Compound & Space group & System & Method & Remark & Theoretical band gap [eV] & observed \\
\hline
BaPdS2 & Cmcm, no. 63 & - & r2SCAN+rVV10 & - & 0.56 & - \\
Ca2AlCrF10 & P-1, no. 2 & - & GW (G₀W₀@HSE06) & - & 8.48 & - \\
B1 CrN(001) surface & - & 6.1 Å thick film & hybrid DFT (HSE06) & not the ground state & 0.00 & - \\
Ga4NP3 & P3m1 & (11-20) surface, 9.2 Å film & hybrid DFT (HSE06) & - & 1.89 & - \\
Nb3Ru3GeSi2 & P-62m, no. 189 & - & DFT (PBEsol) & - & 0.00 & - \\
MgHg3Te4(11-20) surface & R3m, no. 160 & 6.9 Å thick film & HSEsol & - & 1.65 & - \\
RbCrVCl6 & P312 & (11-20) surface, 9.3 Å film & HSE12s & doubtful: the result may owe much to the strain of another method's geometry & 0.59 & - \\
Ta2NbWC3 & R3m & (11-20) surface, 4.6 Å film & DFT (PBEsol) & - & 0.00 & - \\
NiSe2 & I41/amd & - & HISS & - & 0.00 & - \\
RbK2P(110) surface & Fm-3m, no. 225 & 11.2 Å thick film & MS1 & - & 0.53 & - \\
Pb4SnSe4Te(010) surface & Cm, no. 8 & 8.7 Å thick film & HSE12s & - & 1.34 & bulk Pb4SnSe4Te (alloy, Fm-3m): band gap = 0.14 eV (300 K, handbook value) \\
Rh2BiPS2 & P21, no. 4 & - & PBE0 & - & 1.82 & - \\
RaIrPtSe6 & P312, no. 149 & - & DFT (PBEsol) & - & 0.00 & - \\
Pt2Ni3Al5 & P2/m & - & hybrid DFT (HSE06) & - & 0.00 & - \\
NiAl2B2 & P4/mbm & - & HSE12+SOC & - & 0.00 & - \\
Mg4CuIn(100) surface & C2/c, no. 15 & 7.6 Å thick film & GAM & - & 0.00 & - \\
K2HfHF5 & Amm2, no. 38 & - & evGW@r2SCAN & - & 9.55 & - \\
Sr2MnReSi2 & P-4m2, no. 115 & - & DFT (LDA) & - & 0.00 & - \\
Nb3In(110) surface & P4/mmm, no. 123 & 7.2 Å thick film & DFT (PBEsol) & - & 0.00 & bulk Nb3In (Pm-3n): band gap = 0 eV (a metal, no gap) \\
Al5P2AsSb2 & R3m, no. 160 & - & DFT (PBEsol) & - & 0.26 & - \\
Zr2TiN(010) surface & Immm, no. 71 & 8.1 Å thick film & PBEsol+DMFT & - & 0.00 & - \\
AgZnGa(100) surface & I4mm, no. 107 & 12.1 Å thick film & HISS & - & 0.00 & - \\
ZnAl2SiAs4 & I-42m, no. 121 & - & TASK & - & 2.24 & - \\
Nb8V2Mo(110) surface & C2/m, no. 12 & 8.7 Å thick film & hybrid DFT (HSE06) & - & 0.00 & - \\